{"compound": "GeSi5", "space_group": "P3m1", "system": "at 3 GPa", "method": "HSE06@PBE", "theoretical minimum direct band gap [eV]": 1.963}
{"compound": "ZnSnO2", "space_group": "P4mm", "method": "DFT-LDA", "theoretical minimum direct band gap [eV]": 1.767}
{"compound": "ordered Sn0.125Ge0.125Si0.75", "space_group": "R3m", "system": "at 1 GPa", "method": "HSE06 hybrid DFT", "theoretical minimum direct band gap [eV]": 0.822}
{"compound": "K2PdCl4", "space_group": "P4/mmm", "system": "+1.5% biaxial strain in the (001) plane", "method": "GW (G₀W₀@PBE)", "theoretical minimum direct band gap [eV]": 4.025, "experiment": "unstrained K2PdCl4 (P4/mmm): optical gap 1.83 eV (single crystal, 8 K, optical absorption)"}